First-principles data

## triclinic Cu₂₀O₈(AsO₄)₇(PO₄) (No. 1)
r²SCAN+U results
theoretical electronic band gap: 1.77 eV

## rhombohedral CdInAsS (No. 160)
DD-r²SCANH with spin-orbit coupling results
theoretical electronic band gap: 0.98 eV

## rhombohedral LuW₇S₁₆ (No. 160)
HSE06+D3 results
theoretical electronic band gap: 0.00 eV

## cubic Cs₂Te (No. 225)
r²SCAN+rVV10 results
theoretical electronic band gap: 2.09 eV
expt.: Cs2Te (Pnma): band gap 3.3 eV

## monoclinic CuMnO₂ (No. 12)
r²SCAN+rVV10 results
theoretical electronic band gap: 0.85 eV

## tetragonal LuBi₂O₄Cl (No. 123)
r²SCAN+D4 results
theoretical electronic band gap: 1.81 eV

## tetragonal CaCo₂P₂ (No. 139), no spin
r²SCAN+rVV10 results
theoretical electronic band gap: 0.00 eV

## tetradymite-type Bi2Te2Se (R-3m), start: r²SCAN
GW (G₀W₀@r²SCAN) results
theoretical electronic band gap: 0.76 eV
expt.: band gap 0.3 eV (kawazulite, rhombohedral tetradymite-type, single crystal, 295 K, infrared reflectance with Kramers-Kronig analysis)